Cu$_2$SnS$_3$ (copper tin sulfide) in Cc by HSE => calculated band gap 0.58 eV
rutile (TiO$_2$), (101) surface, slab thickness = 12.5 Å by HSE => calculated band gap 3.40 eV [measured: bulk TiO2 (rutile, P42/mnm): band gap 3.0 eV]
LiLaTiO4 in P4/nmm, (100) surface, 5.6 Å film by HSE06+D3(BJ)-ATM => calculated band gap 3.30 eV
Ge$_2$N$_2$O in Imm2 by HSE => calculated band gap 3.84 eV
ordered Sn$_{0.5}$Ge$_{0.5}$STe, two-dimensional crystal by GGA-PBE => calculated band gap 0.00 eV
(100)-oriented polar orthorhombic ZrO$_2$ surface, slab thickness = 5.3 Å by HSE06@PBE (remark: doubtful: the cells may differ in a second way, such as a distortion that only some of them made, so their differences needn't come from the stated change) => calculated band gap 5.64 eV [measured: bulk ZrO2 (P21/c): band gap 5.3 eV]
ordered Na$_{1.5}$Li$_{0.5}$CO$_3$ in Cm by HSE06@PBE => calculated band gap 5.62 eV
ordered Ge$_{0.5}$Si$_{0.5}$O$_2$ in C222$_1$ by GGA-PBEsol => calculated band gap 4.12 eV
Sn2SiGeSe8, sheet by LDA (remark: doubtful: the gap is so narrow that the bands may be crossed or inverted) => calculated band gap 0.11 eV
(10$\bar{1}$0)-oriented 2H-GaAs surface, slab thickness = 10.3 Å by GGA-PBEsol => calculated band gap 1.06 eV [measured: bulk GaAs (sphalerite, F-43m): band gap 1.42 eV (298 K)]
OsSe$_2$ (osmium selenide) in Pnnm, (010) surface, slab thickness = 14.9 Å by GGA-PBEsol => calculated band gap 0.00 eV
PtNi$_2$ intermetallic in Immm by r²SCAN => calculated band gap 0.00 eV
CdMnCl$_4$ (cadmium manganese chloride) in C2/m, two-dimensional crystal, 1 layer thick by HSE => calculated band gap 4.59 eV
(11$\bar{2}$0)-oriented CuPt-ordered In$_{0.5}$Ga$_{0.5}$P surface, slab thickness = 8.0 Å by HSE06@PBE => calculated band gap 2.01 eV [measured: bulk In0.5Ga0.5P (CuPt-ordered, R3m): band gap 1.85 eV (298 K, ordered alloy, smallest gap observed)]
(110)-oriented diamond-cubic Ge surface, 8.0 Å film with H-terminated surfaces by GGA-PBE => calculated band gap 0.81 eV
NiAl6 in R-3m, (11-20) surface, 5.6 Å film by LDA => calculated band gap 0.00 eV
delta-AuSn in P63/mmc, (10-10) surface, 15.0 Å film by GGA-PBE => calculated band gap 0.00 eV [measured: bulk AuSn (B8_1, P63/mmc): band gap 0 eV (a metal, no gap)]
ZnSiN$_2$ in R$\bar{3}$m by LDA => calculated band gap 2.33 eV
(11$\bar{2}$0)-oriented ordered Hg$_{0.5}$Zn$_{0.5}$S surface in R3m, slab thickness = 7.9 Å by HSE06@PBE => calculated band gap 2.38 eV
(100)-oriented rutile-type SiO$_2$ surface, slab thickness = 8.5 Å by GGA-PBEsol => calculated band gap 4.49 eV [measured: bulk SiO2 (P42/mnm): optical gap 8.75 eV (single crystal, 290 K, optical absorption threshold)]
Ge$_2$As$_2$O in Cmc2$_1$ by HSEsol => calculated band gap 1.31 eV
In$_3$AsP$_2$ in Cmc2$_1$ by GW (G0W0@PBE) => calculated band gap 0.85 eV
Mg2AsBr in R-3m by GGA-PBE => calculated band gap 0.70 eV
Mn$_3$Al intermetallic in Fm$\bar{3}$m, (110) surface, slab thickness = 8.1 Å by GGA-PBE (remark: not the ground state; doubtful) => calculated band gap 0.00 eV